First-principles data

Formula	Symmetry	Case	Method	Remark	Result	measured
FeTeS	Pmn21	(010) surface, 14.6 Å film	DFT (r2SCAN)	doubtful	work function φ 5.10 eV	-
Mg3MnO4	C2/m	Ni substituting for Mn, 1 in 6	DFT (r2SCAN)	-	net μ_spin per cell 3 Bohr magnetons; highest spin magnetic moment among all atomic sites 4.160 Bohr magnetons	-
delafossite PdCoO2(11-20) surface	No. 166	5.6 Å thin film	DFT (PBE)	-	D(E) averaged from about 0.2 eV below to about 0.2 eV above EF 0.756 states/eV per atom	-
WS2	P63/mmc	sheet, 2 layers	HSE06@PBE	-	calculated band gap 1.89 eV	WS2 (2H monolayer, P63/mmc): optical gap = 2.02 eV (monolayer, film, 80 K, photoluminescence)
GaAlNP(11-20) surface	No. 160	3.5 Å thin film	PBE+D4	-	calculated band gap 0.74 eV	-
Ge2N2O	-	(110) film, about 9 Å thick, with P for the outermost N	DFT (r2SCAN)	-	conduction band minimum below the vacuum level 5.03 eV	-
ordered Ge0.2Si0.8	No. 160	neutral Si interstitial (Si_i), supercell of 40 atoms, under silicon-rich conditions	DFT (PBE)	doubtful: it includes the strain energy of another functional's geometry	E_f 3.77 eV	-
Ga2Al2SbP3	P3m1	-	DFT (PBEsol)	doubtful: the cell and its end members may not have kept one structure	GaAlP2–GaAlSb2 mixing energy (P3m1 endmembers as reference) 80.15 meV per atom	-
VMoN2(10-10) surface	No. 164	9.6 Å thin film	DFT (PBEsol)	-	work function φ 4.43 eV	-
lithium fluoride	No. 225	-	GW (G0W0 from PBE)	-	calculated band gap 13.74 eV	band gap = 14.0 eV (rock-salt, approximate)
In3P2As	No. 156	neutral P-on-As antisite (P_As), vs. pure elements, 24 atoms/cell	revPBE+D3	doubtful: it includes the strain energy of another functional's geometry	E_f -0.11 eV	-
diamond-cubic germanium	No. 227	-	SevenNet-0 (machine-learned potential)	-	volume per atom 23.8 Å3/atom	volume = 22.63 Å³/atom (298 K, diffraction)